Computed values

Within DFT (r2SCAN), cubic As₄Sn₃ (P4̄3m, #215) (at 2 GPa) is found to have a unit-cell parameter a of 5.735 Å, a density ρ of 5.773 g/cc, a mean nearest-neighbour (NN) spacing of 2.630 Å, a shortest bond length from Sn to its first coordination sphere of 2.630 Å, a first-shell Sn bond distance (max.) of 2.630 Å and a ΔV/V of -4.186 %. SnS2 (R-3m) (+0.5% biaxial strain in the (10-10) plane) was studied in r2SCAN+D3(BJ), where its unit-cell parameter a equals 3.659 Å, its lattice parameter c equals 53.77 Å, its density ρ equals 4.369 g/cc, its mean nearest-neighbour (NN) spacing equals 2.566 Å, its shortest bond length from Sn to its first coordination sphere equals 2.565 Å and its first-shell Sn bond distance (max.) equals 2.574 Å. When unstrained SnS2 (berndtite, P-3m1) is measured, the density is 4.5 g/cm³ (synthetic). When unstrained SnS2 (rhombohedral R-3m) is measured, a = 3.64, c = 53 Å. Within DFT (r2SCAN), tetragonal Al₃NiPt₂ (P4̄m2, #115) (at 4 GPa) is found to have a unit-cell parameter a of 4.028 Å, a lattice parameter c of 5.930 Å, a density ρ of 9.144 g/cc, a mean nearest-neighbour (NN) spacing of 2.499 Å, a shortest bond length from Ni to its first coordination sphere of 2.505 Å and a first-shell Ni bond distance (max.) of 2.505 Å. Within DFT (r2SCAN), trigonal Bi₂CaO₆ (P3̄1m, #162) is found to have a unit-cell parameter a of 5.549 Å, a lattice parameter c of 5.004 Å, a density ρ of 6.894 g/cc and a mean nearest-neighbour (NN) spacing of 2.150 Å. Within DFT (r2SCAN), orthorhombic strontium pyrotantalate (Sr₂Ta₂O₇) (Cmc2₁, #36) (+1.5% axial strain in the [010] direction) is found to have a unit-cell parameter a of 3.956 Å, a cell length b of 27.77 Å, a lattice parameter c of 5.696 Å, a density ρ of 6.891 g/cc, a mean nearest-neighbour (NN) spacing of 2.050 Å and a shortest bond length from O to its first coordination sphere of 1.872 Å. As measured, Sr2Ta2O7 (Cmc21) has a = 3.94, b = 27.15, c = 5.692 Å (diffraction, on the paper's own axes). Within DFT (r2SCAN), tetragonal iron trigallide (FeGa₃) (P4₂/mnm, #136) is found to have a unit-cell parameter a of 6.186 Å, a lattice parameter c of 6.489 Å, a density ρ of 7.089 g/cc, a mean nearest-neighbour (NN) spacing of 2.352 Å, a shortest bond length from Ga to its first coordination sphere of 2.333 Å and a first-shell Ga bond distance (max.) of 2.467 Å. Measurements on it find a = 6.267, c = 6.56 Å (tetragonal, powder XRD). Within r2SCAN+D3(BJ), orthorhombic GeSeTe₃Zr (Cmc2₁, #36) is found to have a unit-cell parameter a of 3.947 Å, a cell length b of 16.80 Å, a lattice parameter c of 10.52 Å, a density ρ of 5.960 g/cc and a mean nearest-neighbour (NN) spacing of 2.645 Å. Within DFT (r2SCAN), orthorhombic Au₄Fr₃Rb (Pmmm, #47) is found to have a unit-cell parameter a of 4.290 Å, a cell length b of 6.072 Å, a lattice parameter c of 12.11 Å, a density ρ of 8.123 g/cc and a mean nearest-neighbour (NN) spacing of 3.660 Å.